Calculated properties

We ran HSE on BaSrHfSe4 (Pm) and found that its mean atomic volume is 32.5 Å3/atom.

When Se replacing O (site 2 of 3) in barium tungstate (BaWO4) (P21/m) (site fraction 1/16) is calculated with revTPSS (remark: doubtful: it includes the strain energy of another functional's geometry), the ΔE_sub is 3.04 eV.

In experiments on Mn3WO6 (Ni3TeO6-type, R3), the ordered moment is 4.2 μB (for Mn, 5 K, neutron powder diffraction). When Mn3WO6 (R-3) is calculated with GGA-PBEsol (remark: not the ground state), the largest atomic spin magnetic moment is 4.094 μ_B.

When a neutral Cd vacancy (site 1 of 2) in CdZn2S3 (Cm) (36-atom cell) is calculated with HSE (remark: doubtful: the run may have ended in a false, metastable or unconverged electronic or spin state), the calculated largest energy gap near the Fermi level is 2.736 eV and the calculated E_LUMO − E_HOMO is 0.000 eV.

We ran r2SCAN+SOC on a neutral Sb-on-Ti antisite in Hf3Ti2Sb3 (P63/mcm) (32-atom cell) and found that its density of states within about 0.4 eV of the Fermi energy is 0.711 states/eV per atom.

When the (100) surface of InAl2As3 (Pmn21) (8.2 Å thick) is calculated with HSE, the electron affinity (EA) is 3.85 eV.

As measured, undoped Zn2TiO4 (cubic inverse spinel, Fd-3m) has an optical gap of 3.56 eV (direct Tauc plot, phase assigned within multiphase powder, diffuse reflectance Tauc plot). We ran r²SCAN on Li substituting for Zn (4-fold site) in Zn2TiO4 (Imma) (1 in 8) and found that its calculated largest energy gap near the Fermi level is 1.929 eV and its calculated E_LUMO − E_HOMO is 0.000 eV.

When N replacing O (site 2 of 4) in Ba2Sc2O5 (C2/c) (site fraction 1/20) is calculated with r2SCAN+D3(BJ)-ATM (remark: doubtful), the calculated largest energy gap near the Fermi level is 2.497 eV.